| crystal | space group | case | functional | remark | result | measured |
|---|---|---|---|---|---|---|
| Li2IrCd | F-43m | - | optB86b-vdW | without LO-TO splitting | highest Γ-point phonon frequency 372 cm-1 | - |
| CoTiVSi2 | I-4m2, no. 119 | - | PBE | - | heat of formation -0.14 eV atom⁻¹ | - |
| MgGd | Pm-3m | on the lattice of MgSc | PBE | - | electronic DOS in a window of about ±0.2 eV centered on the Fermi energy 0.960 states/eV per atom; mean carrier speed at the Fermi energy 3.252 10⁵ m/s; degree of spin polarisation around E_F -17.21 %; maximum local spin moment 7.153 μB | - |
| MoW3GeSi7 | Pmm2, no. 25 | - | PET-MAD-S 1.6 (machine-learned potential) | - | bulk modulus K 195 GPa | - |
| VHfCSi | R3m, no. 160 | at 10 GPa | PBEsol | - | magnetic moment 0.08 μB/atom | - |
| Sn2Ag | P6/mmm, no. 191 | - | PBE | - | lattice parameter a 5.300 Å; c-axis lattice parameter 3.067 Å; density 7.683 g cm⁻³; mean distance to the closest neighbouring atom 3.063 Å; shortest bond length from Sn to its first coordination sphere 3.060 Å; longest Sn bond length in the first coordination shell 3.423 Å | - |
| In2AlGaSSe3 | P3m1 | +1.6% uniaxial strain along [1-100], other dimensions held | PBE+D3(BJ) | - | mean distance to the closest neighbouring atom 2.541 Å; shortest bond length from Se to its first coordination sphere 2.486 Å; longest Se bond length in the first coordination shell 2.630 Å | - |
| V3Bi3N8 | Pm, no. 6 | +1.2% uniaxial strain along [100] | PBE | - | computed bandgap 0.76 eV | - |
| half-Heusler PtTiGe | F-43m, no. 216 | - | PBEsol | - | frequency of the lowest Γ-point optical mode (negative values denote imaginary frequencies) 199.1 cm-1; ε_∞ (isotropic average) 19.14; isotropically averaged refractive index n(λ → ∞) 4.375; optical birefringence (extraordinary minus ordinary) 0.000 | - |
| Si2CO6 | C2, no. 5 | -1.2% uniaxial strain along [010] | PBE | - | computed lowest direct band-gap energy E_dir 6.746 eV | - |
| Cr4Nd2Si5 | Ibam, no. 72 | - | PBE | - | heat of formation -0.23 eV atom⁻¹ | - |
| W3TiC2 | P6_3/mmc, no. 194 | on the lattice of HfW3C2 | PBEsol | - | electronic DOS in a window of about ±0.4 eV centered on the Fermi energy 0.814 states/eV per atom | - |
| YAlN2 | R-3m | - | PET-MAD-S 1.6 (machine-learned potential) | - | Hill shear modulus 106.2 GPa; E_Hill 267.9 GPa; elastic modulus C11 342.3 GPa; elastic modulus C12 124.2 GPa; elastic modulus C13 80.85 GPa; elastic modulus C33 426.7 GPa | - |
| CuAg5Ge2 | Pmm2, no. 25 | - | PW91 | - | computed bandgap 0.00 eV | - |
| Cu2CdO3 | P3m1, no. 156 | - | r²SCAN | - | electronic DOS in a window of about ±0.2 eV centered on the Fermi energy 0.549 states/eV per atom; degree of spin polarisation around E_F -84.17 %; maximum local spin moment 0.618 μB | - |
| NbScMg2O6 | P4/mmm, no. 123 | - | r²SCAN | - | m_e* 0.34 m₀ | - |
| ScIn2GaO6 | R3 | -1.2% biaxial strain in the (0001) plane | PBE | - | lattice strain Δd/d_0 of the (0001) planes 1.103 % | - |
| Hg5S3Se2 | R3m, no. 160 | - | MACE-MPA-0 (machine-learned potential) | - | heat of formation -0.16 eV atom⁻¹ | - |
| TiCdCl6 | - | two-dimensional structure, +0.8% biaxial strain in its plane | HSE06 | - | computed lowest direct band-gap energy E_dir 3.390 eV | - |
| SnFe2BaO6 | P4/mmm, no. 123 | - | r²SCAN | doubtful: it includes the strain energy of another functional's geometry | heat of formation -1.71 eV atom⁻¹ | - |
| AlGaIn2N4 | Pm, no. 6 | -1% uniaxial strain along [001] | HSE06@PBE | - | computed lowest direct band-gap energy E_dir 1.707 eV | - |
| L12 Ni3Ge | - | at 6 GPa | AM05 | - | cell volume per atom 10.7 A^3/atom | - |
| thallous iodide (TlI) | Cmcm, no. 63 | - | r2SCAN+rVV10 | - | cell volume per atom 38.5 A^3/atom | volume = 38.86 Å³/atom (diffraction) |
| In3NAsSb | P3m1, no. 156 | +0.8% biaxial strain in the (0001) plane | LDA | - | electronic DOS in a window of about ±0.4 eV centered on the Fermi energy 0.154 states/eV per atom | - |
| Al4PSb3 | Cm, no. 8 | on the lattice of Ga4PSb3 | PBEsol | - | computed lowest direct band-gap energy E_dir 0.424 eV | - |
| TiMoS4 | P-3m1, no. 164 | +3% biaxial strain in the (0001) plane | PBE+D3(BJ) | - | lattice parameter a 3.315 Å; c-axis lattice parameter 23.43 Å; density 4.052 g cm⁻³; mean distance to the closest neighbouring atom 2.435 Å; shortest bond length from S to its first coordination sphere 2.428 Å; longest S bond length in the first coordination shell 2.439 Å | - |
| Sr3Ga2O5Cl2 | I4/mmm | on the lattice of Ca3Ga2O5Cl2 | r2SCAN+D3(BJ) | - | computed bandgap 3.03 eV | - |
| PbSiO4 | I-4m2 | - | LDA | - | computed bandgap 0.00 eV | - |
| In4P3As | R3m, no. 160 | +3.38% shear strain between [1-100] and [0001] | PBEsol | - | mean distance to the closest neighbouring atom 2.554 Å; shortest bond length from In to its first coordination sphere 2.545 Å; longest In bond length in the first coordination shell 2.630 Å | - |
| BST50 (BaSrTi2O6) | Amm2, no. 38 | +1.5% uniaxial strain along [001], other dimensions held | LDA | doubtful | directional harmonic mean hole mass ⟨1/m_h*⟩⁻¹ 1.241 m₀ | - |
| MgZnSn2O6 | R3 | - | rigid-ion Morse (force field) | without LO-TO splitting | highest Γ-point phonon frequency 753 cm-1 | - |
| diamond (carbon) | - | -1.5% uniaxial strain along [110] | PBE0@PBE | - | computed bandgap 5.81 eV | unstrained C (diamond, Fd-3m): band gap = 5.5 eV (bulk) |